formula  symmetry  theory  E$_{g}$^PBE0 [eV]  observed
CaN$_{4}$Si$_{2}$Sr  Pc  PBE0  5.16  -
cubic perovskite strontium germanate  -  PBE0  2.84  band gap 2.8 eV (cubic perovskite)
LaYO$_{3}$ (lanthanum yttrium oxide)  R3c  PBE0  6.46  -
MnFe2SiN4  C2  PBE0  2.81  -
F$_{2}$O$_{3}$Ti$_{2}$  Cmmm  PBE0  5.02  -
EuF$_{3}$Li  Pnma  PBE0  4.60  -
AlB$_{2}$CrO$_{6}$  R-3  PBE0  5.77  -
RbCaH$_{3}$ (rubidium calcium hydride)  Pm-3m  PBE0  5.19  -
PuF$_{4}$ (plutonium tetrafluoride)  Ccc2  PBE0  4.59  -